Calculated properties

Task: estimate the rVV10 result for CdSiSeTe2 (R3m) (-1.2% biaxial strain in the (0001) plane).
Answer: average volume per atom 26.8 Å3/atom

Q: What does DFT (PBE) give for PbGe3Si2N8 (Pm)?
A: The average volume per atom is 12.8 Å3/atom.

Task: estimate the DFT (PBEsol) result for iridium(III) selenide (Ir2Se3) (No. 60).
Answer: average volume per atom 18.1 Å3/atom

In the lab, CoF2 (P42/mnm) shows a volume of 11.69 Å³/atom (diffraction).
Task: estimate the DFT (PBEsol) result for CoF2 (P42/mnm).
Answer: average volume per atom 11.4 Å3/atom

Task: estimate the vdW-DF-cx result for AsGa2N (No. 8) (biaxial ε∥ = -1%, (001) plane).
Answer: average volume per atom 16.9 Å3/atom

Task: estimate the DFT (PBEsol) result for CdMg2Te6W (No. 225).
Answer: average volume per atom 32.1 Å3/atom

Q: What does EAM (force field) give for Al6CoPt3 (No. 156) (biaxial ε∥ = +1.6%, (0001) plane)?
A: The average volume per atom is 16.2 Å3/atom.

Task: estimate the DFT-LDA result for AgAl2Co (No. 123) (spin-restricted).
Answer: average volume per atom 13.2 Å3/atom